Simulation summary

| formula | symmetry | system | theory | remark | result | lab value |
|---|---|---|---|---|---|---|
| Nb3Ta2Mo4 | P-3m1 | - | DFT (PBEsol) | doubtful | density of states within about 0.2 eV of the Fermi energy 0.655 states/eV per atom | - |
| HfZrAu4Cu2Zn4 | No. 12 | - | r2SCAN+SOC | - | cell volume per atom 16.2 Å3/atom | - |
| Ga3P2Sb | No. 119 | - | AM05 | - | computed Eg (direct) 0.486 eV | Ga3P2Sb (alloy, F-43m): band gap = 1.7 eV (film, spectroscopic ellipsometry) |
| Ti2YS | R3m | on the lattice of Ti2InS | HSE06 hybrid DFT | - | density of states within about 0.2 eV of the Fermi energy 0.607 states/eV per atom; mean carrier speed at the Fermi energy 3.318 10⁵ m/s | - |
| Rb4Sr4AsPBi2 | I4mm | on the lattice of Cs4Sr4AsPBi2 | r2SCAN+SOC | - | computed Eg (direct) 0.676 eV | - |
| AuGeAs2 | No. 12 | at 20 GPa | HSE06 hybrid DFT | - | density of states within about 0.2 eV of the Fermi energy 0.279 states/eV per atom | - |
| Ti6HfSiC4 | No. 187 | - | DFT (PBEsol) | - | density of states within about 0.4 eV of the Fermi energy 0.454 states/eV per atom; polycrystalline shear modulus in the Voigt-Reuss-Hill approximation 109.9 GPa; isotropic Young's modulus in the Voigt–Reuss–Hill (VRH) scheme 272.0 GPa; elastic constant C11 358.9 GPa; elastic constant C12 103.4 GPa; elastic constant C13 84.42 GPa | - |
| FrPtF6 | No. 166 | under biaxial strain of -1% in the (0001) plane | HSE03 | doubtful: the cell isn't fully relaxed | computed band gap 0.00 eV | - |
| Ca3Zn3BiP2H3 | R3 | - | PET-OMat-S (machine-learned potential) | - | cell volume per atom 17.9 Å3/atom | - |
| NaLi2Se2S7 | Imm2 | - | r2SCAN meta-GGA | - | density of states within about 0.4 eV of the Fermi energy 0.177 states/eV per atom; maximum zone-centre vibrational frequency of the computational cell 545.5 cm^-1 | - |
| Ba2SrMn2O8 | R-3m | +1.5% biaxial strain in the (0001) plane | r2SCAN meta-GGA | without LO-TO splitting | highest phonon wavenumber at q = 0 (without LO–TO splitting) 875 cm^-1 | - |
| In2AlGaSe4 | No. 5 | - | MACE-MPA-0 (machine-learned potential) | - | min. optical phonon freq. at Γ (imag. as negative) 30.17 cm^-1 | - |
| Ru2Ti3Al | No. 38 | - | DFT (PBEsol) | doubtful: it relaxed to a cell whose proportions differ from the given one's by over 8% | density of states within about 0.4 eV of the Fermi energy 1.069 states/eV per atom; maximum zone-centre vibrational frequency of the computational cell 357.6 cm^-1; E_mix (ref. RuAl2 and RuTi2, both I4/mmm) 25.34 meV atom⁻¹ | - |
| YNi2Ga4 | No. 139 | - | HSE06 hybrid DFT | without LO-TO splitting | highest phonon wavenumber at q = 0 (without LO–TO splitting) 258 cm^-1 | - |
| HfAuAl | No. 216 | - | DFT (PBEsol) | - | B0 134 GPa | - |
| SrSn5 | P6/mmm | - | HSE06 hybrid DFT | doubtful | density of states within about 0.2 eV of the Fermi energy 0.368 states/eV per atom | - |